Q: What does HSE06@PBE give for K2TaNbO6 (space group P4/mmm)?
A: The theoretical minimum vertical band gap is 3.848 eV.

Q: What does MACE-MPA-0 (machine-learned potential) give for Li2TiWO6 (space group R3) (-1.2% [0001] uniaxial strain)?
A: The average volume per atom is 10.5 A^3/atom.

Q: What does HSEsol give for an ultrathin sheet of CrNbS4?
A: The theoretical band-gap energy is 0.00 eV.

Task: estimate the GGA-PBE result for TiIrCoAl (space group P4mm).
Answer: DOS within ~0.2 eV of E_F 0.616 states/eV per atom

Q: What does GGA-PBE give for MgO2 (space group R-3m) ([1-100]–[0001] shear strain: +5.4%)?
A: The strain energy is 5.317 meV atom⁻¹ and the tangential stress is 3.063 GPa.

Q: What does WC give for PdPt3 (space group Pm-3m)?
A: The DOS within ~0.2 eV of E_F is 1.797 states/eV per atom.

Q: What does PET-OMat-S (machine-learned potential) give for Ba2SrCaTi4O12 (space group I4/mmm) ((110) in-plane biaxial strain of +2%)?
A: The average volume per atom is 12.9 A^3/atom.

Task: estimate the GGA-PBE result for TiNbAl4 (space group F222).
Answer: average volume per atom 16.8 A^3/atom

Task: estimate the GGA-PBEsol result for InAlPAs (space group P3m1).
Answer: theoretical minimum vertical band gap 1.167 eV

Q: What does GGA-PBE give for B2 AuZn (space group Pm-3m) (+1% biaxial strain in the (001) plane) (remark: without LO-TO splitting)?
A: The highest Γ-point phonon frequency is 132 cm^-1.

Q: What does GGA-PBEsol give for Hf2WTiO8 (space group Pm) (-1.6% biaxial strain in the (001) plane)?
A: The average volume per atom is 11.5 A^3/atom.

Task: estimate the mBJ result for CSi2O6 (space group C222).
Answer: theoretical minimum vertical band gap 8.326 eV

Task: estimate the PET-OMat-S+D3(BJ) (machine-learned potential) result for VSnS4 (space group P3m1) ((0001) in-plane biaxial strain of +0.5%).
Answer: average volume per atom 20.1 A^3/atom

Q: What does PBE+D3(BJ) give for InVS2Se2 (space group Cm) (+2.25% uniaxial strain along [001])?
A: The longest S bond length in the first coordination shell is 2.709 angstrom and the ⟨ε_⊥⟩ is -0.460 %.

In experiments on Al (phase not stated), the band gap is 0 eV (a metal, no gap).
Q: What does PW91 give for Al (space group I4/mmm)?
A: The theoretical band-gap energy is 0.00 eV.

Q: What does PET-OMat-S (machine-learned potential) give for GdMnInO4 (space group I4mm)?
A: The elastic stiffness coefficient c11 is 198.8 GPa, the elastic stiffness coefficient c12 is 173.1 GPa, the elastic stiffness coefficient c13 is 27.43 GPa, the elastic stiffness coefficient c33 is 129.5 GPa and the elastic stiffness coefficient c44 is -197.0 GPa.

Q: What does GGA-PBE give for ordered Sc0.8Al0.2N (space group C2/m) ((010) in-plane biaxial strain of +1%)?
A: The strain energy is 2.973 meV atom⁻¹ and the average in-plane stress (tensile positive) is 4.481 GPa.

Task: estimate the PET-OMat-S (machine-learned potential) result for MnFe2Pd4Ni5 (space group Pmm2) (remark: without LO-TO splitting).
Answer: highest Γ-point phonon frequency 252 cm^-1

Task: estimate the PBE+D3(BJ) result for InB2As3 (space group P-6m2) (pressurized to 2 GPa).
Answer: ΔV/V_0 -3.856 %

Q: What does PBE+D3(BJ) give for NbPtSe4 (space group P2/m)?
A: The DOS within ~0.2 eV of E_F is 0.616 states/eV per atom.

Task: estimate the r²SCAN result for Ba2YZn4O8 (space group Cmmm) (remark: doubtful: it includes the strain energy of another functional's geometry).
Answer: enthalpy of formation -2.20 eV/atom

Q: What does GGA-PBE give for BaSrHf2O6 (space group P4/mmm) ((001) in-plane biaxial strain of +1%)?
A: The electron effective mass is 0.49 m0.

Q: What does GGA-PBEsol give for AgAlO2 (space group P63/mmc)?
A: The static dielectric constant is 10.6.

Q: What does GGA-PBE give for NaMo3Se3 (space group P63/m) (-1% biaxial strain in the (11-20) plane)?
A: The out-of-plane strain normal to (11-20) is 0.989 %.

Q: What does GFN1-xTB (tight binding) give for ordered Si0.5Ge0.5 (space group Pmm2) ((001) in-plane biaxial strain of +0.8%)?
A: The strain energy is 1.039 meV atom⁻¹ and the average in-plane stress (tensile positive) is 0.892 GPa.

As measured, unstrained WMoS4 (alloy, P63/mmc) has a band gap of 1.4 eV (photoluminescence at ambient conditions).
Task: estimate the GW (G0W0@PBE) result for WMoS4 (space group Pm) (+1% biaxial strain in the (001) plane).
Answer: theoretical band-gap energy 1.21 eV

Task: estimate the LDA result for HfZrCoP (space group Pm).
Answer: enthalpy of formation -1.05 eV/atom

Task: estimate the GGA-PBEsol result for Zr2Nb3C2N3 (space group R3m) (pressurized to 3 GPa).
Answer: average volume per atom 11.1 A^3/atom

Task: estimate the GGA-PBEsol result for Ga4Al2P5As (space group Cm) ((001) in-plane biaxial strain of -2%).
Answer: unit cell dimension a 14.10 angstrom, unit-cell parameter b 3.791 angstrom, unit-cell parameter c 9.371 angstrom, calculated density 3.874 g/cm3, avg. NN distance r_NN 2.343 angstrom and distance from aluminum to the closest atom in its first coordination shell 2.336 angstrom

Q: What does PET-OMAD-S (machine-learned potential) give for SnSi11 (space group Cm)?
A: The enthalpy of formation is 0.05 eV/atom.

Q: What does PBE+D3(BJ) give for BaSrF2Cl2 (space group Imma) (+1% [010] uniaxial strain)?
A: The theoretical band-gap energy is 5.67 eV.

Task: estimate the GGA-PBE result for Ba4FeNiO8 (space group Pc) ((001)-plane biaxial strain: +2.25%, cell clamped out of plane).
Answer: avg. NN distance r_NN 2.056 angstrom, distance from iron to the closest atom in its first coordination shell 1.781 angstrom and longest Fe bond length in the first coordination shell 1.813 angstrom